Simulation summary

When 2H-tin disulfide (+2% biaxial strain in the (0001) plane) is calculated with GW (G0W0 from PBE), the calculated bandgap is 1.68 eV. When unstrained SnS2 (P-3m1) is measured, the band gap is 2.29 eV (300 K, piezoreflectance).

We ran GW (G0W0 from PBE) on B2NP (P3m1) (+2.4% uniaxial strain along [1-100]) and found that its calculated bandgap is 1.08 eV.

We ran PBEsol on Cd3MgO4 (Pm-3m) and found that its calculated bandgap is 0.00 eV.

When Li4BrCl3 (Pm-3m) is calculated with PBE, the calculated bandgap is 5.81 eV.

When beta-cesium chloride is calculated with HSE06@PBE, the calculated bandgap is 6.27 eV. When CsCl (Pm-3m) is measured, the band gap is 8.2 eV.

When W3Ta (P4/mmm) is calculated with PBEsol, the calculated bandgap is 0.00 eV.

We ran RPBE on Li8SeO3 (Pm-3m) and found that its calculated bandgap is 2.71 eV.

We ran LDA on Tl3TaSe4 (I-43m) and found that its calculated bandgap is 2.08 eV.

We ran HSE06@PBE on CaMg2As2 (P-3m1) and found that its calculated bandgap is 1.94 eV.

When Al2AsSb (P-4m2) (+2.4% uniaxial strain along [001], other dimensions held) is calculated with HSE06, the calculated bandgap is 1.39 eV.

When LiPt5 (P6/mmm) is calculated with revPBE, the calculated bandgap is 0.00 eV.

When Janus SnSSe (P3m1) (+3% biaxial strain in the (0001) plane) is calculated with HSE06, the calculated bandgap is 1.19 eV. In the lab, SnSSe (alloy, P-3m1) shows a band gap of 1.59 eV (nanostructure, diffuse reflectance).

We ran HSE06 on rutile tin dioxide (started as rutile) and found that its calculated bandgap is 2.36 eV. In the lab, it shows a band gap of 3.5 eV (rutile).

When SnSi7 (R3m) (on the lattice of GeSi7) is calculated with PBE, the calculated bandgap is 0.00 eV.

When sphalerite (zinc sulfide) (+1.5% uniaxial strain along [001]) is calculated with GW (G0W0 from PBE), the calculated bandgap is 3.32 eV. In experiments on unstrained ZnS (sphalerite, F-43m), the band gap is 3.6 eV (at Γ).

We ran HSEsol on geikielite (MgTiO3) (R-3) and found that its calculated bandgap is 5.19 eV. Measurements on it find a band gap of 3.7 eV (298 K).

When YPtSb (F-43m) (at 1.5 GPa) is calculated with LDA, the calculated bandgap is 0.53 eV. Measurements on YPtSb (F-43m) at ambient pressure find a band gap of 0.16 eV (high-temperature resistivity).

We ran GW (G0W0 from PBE) on cubic perovskite CsCaF3 (Pm-3m) and found that its calculated bandgap is 10.42 eV.

We ran GW (G0W0 from PBE) on Al3InSb2As2 (P-4m2) and found that its calculated bandgap is 1.54 eV.

We ran HSE06@PBE on nitratine (sodium nitrate) (R-3c) (at 5 GPa) and found that its calculated bandgap is 5.31 eV.

When In3AlN4 (P-43m) is calculated with GW (G0W0 from PBEsol), the calculated bandgap is 1.13 eV.

When rock-salt rubidium fluoride (at 3 GPa) is calculated with HSE06@PBE, the calculated bandgap is 8.15 eV. As measured, RbF (NaCl structure, Fm-3m) at ambient pressure has a band gap of 10.3 eV.

We ran GW (G0W0 from PBE) on Al2PAs (P3m1) (-1.2% biaxial strain in the (11-20) plane) and found that its calculated bandgap is 2.12 eV.

We ran HSEsol on Mo2ZrHfN4 (P4/mmm) (on the lattice of HfZrTi2N4) and found that its calculated bandgap is 0.00 eV.